Computed values

At the DFT (PBEsol) level, sarcopside-type Ni3P2O8 (under 9 GPa) (remark: doubtful) shows a CBM effective mass of 2.70 m₀.

According to PBE+D3(BJ), ZrTiI8 in C2 (remark: doubtful) has a CBM effective mass of 3.71 m₀.

At the r2SCAN meta-GGA level, YPaO4 in I41/amd (+4.5% biaxial strain in the (001) plane) shows a CBM effective mass of 2.47 m₀.

At the r2SCAN meta-GGA level, GeSiO4 in Imm2, No. 44 (under 5 GPa) shows a CBM effective mass of 0.60 m₀.

At the DFT (PBEsol) level, HfGeSi2O8 in Pm, No. 6 shows a CBM effective mass of 0.51 m₀.

At the rev-vdW-DF2 level, Sn4AsF4Cl in Cm (at 1.5 GPa) (remark: doubtful: the gap is so narrow that the bands may be inverted) shows a CBM effective mass of 0.50 m₀.

At the DFT (PBEsol) level, AlGa2InAs4 in P-4m2, No. 115 shows a CBM effective mass of 0.03 m₀.

At the rev-vdW-DF2 level, AlBN2 in Pmm2 (at 1.5 GPa) shows a CBM effective mass of 0.45 m₀.

According to mBJ, BiCoZr in F-43m, No. 216 has a CBM effective mass of 1.59 m₀.

According to LAK, α-MgSO4 ((001)-plane biaxial strain: -1%) has a CBM effective mass of 0.48 m₀.

According to DFT (PBEsol), HfIn4GeSi2O14 in Cm, No. 8 has a CBM effective mass of 0.34 m₀.

According to r2SCAN meta-GGA, ZnMg2O3 in P3m1, No. 156 has a CBM effective mass of 0.33 m₀.

At the DFT (PBE) level, a sheet of SnGeSb4Te8 (uniaxial ε = +1% along the shortest lattice translation) shows a CBM effective mass of 0.10 m₀.

According to DFT (PBE), GaScYN3 in P3m1, No. 156 ((0001)-plane biaxial strain: +0.75%) has a CBM effective mass of 0.38 m₀.

According to PBE+U, MnCdSeTe in R3m, No. 160 (remark: not the ground state) has a CBM effective mass of 0.09 m₀.

According to r2SCAN meta-GGA, SnZrSe4 in I-4 (+1% biaxial strain in the (001) plane) has a CBM effective mass of 0.66 m₀.

According to PBE+D3(BJ), SeS2 in C2, No. 5 (under 1 GPa) (remark: doubtful) has a CBM effective mass of 0.29 m₀.

According to rev-vdW-DF2, PbZnS2 in P3m1 has a CBM effective mass of 0.42 m₀.

As measured, Ga2O3 (alpha (corundum, rhombohedral), R-3c) has an electron mass of 0.316 m_e (film, along c, infrared ellipsometry). At the DFT (PBEsol) level, alpha-Ga2O3 in R-3c, No. 167 shows a CBM effective mass of 0.22 m₀.

At the DFT (PBEsol) level, Pb2Cs2Cl3Br3 in P4mm, No. 99 shows a CBM effective mass of 0.47 m₀.

At the DFT (PBEsol) level, Mg2SiO4 in Fd-3m (-1% biaxial strain in the (001) plane) shows a CBM effective mass of 0.39 m₀.

At the DFT (PBE) level, PbCs2GeI6 in Fm-3m, No. 225 shows a CBM effective mass of 0.12 m₀.

According to DFT (PBE), AgAuCsCl3 in Ama2, No. 40 has a CBM effective mass of 0.99 m₀.

According to GLLB-SC, Hf3Si3N8 in Imm2, No. 44 (under 16 GPa) has a CBM effective mass of 0.55 m₀.

According to r2SCAN meta-GGA, Al5P4As in Imm2, No. 44 (-1% uniaxial strain parallel to [100]) has a CBM effective mass of 0.33 m₀.

At the DFT (PBEsol) level, MnKH3 in Pm-3m, No. 221 shows a CBM effective mass of 1.96 m₀.

According to DFT (PBE), Al3Y2Sc3N8 in Cm, No. 8 (biaxially strained by -2.4% in the (010) plane, cell otherwise fixed) has a CBM effective mass of 0.39 m₀.

At the DFT (PBE) level, MoW3S7Se in P3m1, No. 156 (uniaxially strained by -1.5% along [1-100], zero transverse strain) (remark: doubtful) shows a CBM effective mass of 0.57 m₀.

At the WC level, HgCd2BeSe4 in Pmm2, No. 25 shows a CBM effective mass of 0.06 m₀.

At the revPBE level, rocksalt NaI shows a CBM effective mass of 0.30 m₀.

At the DFT (PBEsol) level, Ti2PbSrO6 in Amm2, No. 38 ((001)-plane biaxial strain: -2%) (remark: doubtful) shows a CBM effective mass of 0.81 m₀.

At the r2SCAN meta-GGA level, Al4As3Sb in R3m, No. 160 shows a CBM effective mass of 0.33 m₀.